V2Pd2K2OS7 (P2_1) by r2SCAN+U+rVV10 => computed direct gap Eg^dir 1.39 eV
K2Ca7 intermetallic (P-3m1) by r2SCAN+rVV10 => volume per atom 47.2 Å³/atom
Sc3Ti2Ge3 (scandium titanium germanide) (P6_3/mcm) by r2SCAN meta-GGA => bulk modulus K 101 GPa
NaMgSb (P4/nmm) by HSE06 hybrid DFT => computed VBM–CBM gap 1.58 eV
Mg3Mn2C5N10 (C2/m) by r2SCAN+rVV10 => maximum local moment m_max 4.16 Bohr magnetons, μ0M 0.00 T, magnetic energy difference ΔE = E_other − EFM (lowest-energy other order) -41 meV per magnetic atom
Cd3Si2I6F8 (P-3) by r2SCAN meta-GGA => volume per atom 29.2 Å³/atom
V2W3O14 (vanadium tungsten oxide) (R-3m), (0001) surface plane by r2SCAN+rVV10 => ionisation potential from a semi-local functional 9.05 eV, semilocal EA 7.47 eV
CuAl3PN5 (P21) by r2SCAN+rVV10 => bulk modulus K 217 GPa
Ca9Ge2S8 (P2_1/m) by r2SCAN meta-GGA => density 2.86 g/cm3, decomposition energy ΔEd (compound minus competing phases) 41 meV per atom, cohesion energy 4.76 eV atom⁻¹, density of states at the Fermi level 0.01 per eV per atom
Sn6SiO8 (P6_3mc) by r2SCAN meta-GGA => net magnetic moment μ 0.00 Bohr magnetons per atom
Y2Mo3O12 (yttrium molybdenum oxide) (C2/c), (021) surface plane by r2SCAN meta-GGA (remark: perhaps lowered by a distortion) => surface formation energy 0.58 J/m2
Nb3Bi2N (niobium bismuth nitride) (I4/mmm) by r2SCAN meta-GGA => density 9.42 g/cm3, decomposition energy ΔEd (compound minus competing phases) 152 meV per atom, cohesion energy 5.17 eV atom⁻¹, density of states at the Fermi level 0.57 per eV per atom
Co2W3SiC (Fd-3m) by r2SCAN meta-GGA => maximum local moment m_max 1.38 Bohr magnetons, μ0M 0.43 T, magnitude of the spin polarization at the Fermi level 25 %, magnetic energy difference ΔE = E_other − EFM (lowest-energy other order) 11 meV per magnetic atom
ordered In0.5Al0.5Te (P6_3mc), (11-20) surface plane by r2SCAN meta-GGA => surface formation energy 0.51 J/m2
I-WCu2S4 (I-42m) by an optimally tuned hybrid with spin-orbit coupling => computed VBM–CBM gap 2.56 eV; vs expt.: optical gap = 2.1 eV (roughly, at an unstated temperature, by diffuse reflectance, on a powder)
Pd8InB (palladium indium boride) (P-31m), (2-1-11) surface plane by r2SCAN meta-GGA => surface formation energy 1.52 J/m2